{"formula": "Co4Pt2Al3Ga3", "sg": "Pmmm, orthorhombic", "case": "periodic 1/1 multilayer", "xc": "r²SCAN-L", "theoretical band-gap energy [eV]": 0.00}
{"formula": "Al2Ga2Se3STe2", "sg": "Cm", "case": "1 + 1 superlattice", "xc": "HSE06", "ΔE_f [eV per atom]": -0.78}
{"formula": "CrRu2Ga2", "sg": "I4/mmm", "xc": "r2SCAN", "ΔE_f [eV per atom]": -0.17}
{"formula": "Co2Cu3Pd3", "sg": "Pmmm, orthorhombic", "case": "periodic 1/1 multilayer", "xc": "MACE-MPA-0 (machine-learned potential)", "K_0 [GPa]": 150}
{"formula": "BaSrMg2O8", "sg": "C2, monoclinic", "case": "periodic 1/1 multilayer", "xc": "TASK", "remark": "doubtful", "direction-averaged hole mass m_h (harmonic mean) [m_e]": 2.383}
{"formula": "ZnHfO3", "sg": "R3c", "xc": "mBJ", "CBM effective mass [m_e]": 0.47}
{"formula": "BiSbNb2O8", "sg": "Cm", "case": "2 + 2 superlattice", "xc": "PBEsol", "median energy of optical transitions [eV]": 5.454}
{"formula": "Ti2ZnO", "sg": "Cmcm, orthorhombic", "xc": "PBEsol+DMFT", "max. long-lived d moment (PM state) [μB]": 0.275, "max. d-shell μ_inst [μB]": 1.689, "ratio of the quasiparticle effective mass to the band mass": 1.306}
{"formula": "Cr2CN", "sg": "P-6m2, hexagonal", "case": "periodic 1/1 multilayer", "xc": "PBEsol", "N(E) within ~0.4 eV of E_F [states/eV per atom]": 0.495}
{"formula": "MgZnO2", "sg": "P3m1, trigonal", "case": "periodic 1/1 multilayer", "xc": "r2SCAN", "K_0 [GPa]": 137}
{"formula": "Co2FeAl", "sg": "Fm-3m, cubic", "xc": "r2SCAN", "magnetic moment [μB/atom]": 1.26, "expt.": "saturation moment per atom 1.32 μB (low temperature compared to Tc, SQUID magnetometry)"}
{"formula": "lanthanum tantalate (LaTaO4)", "sg": "Cmc2_1, orthorhombic", "xc": "SevenNet-l3i5 (machine-learned potential)", "V/N [Å3/atom]": 14.1, "expt.": "volume 13.72 Å³/atom (diffraction)"}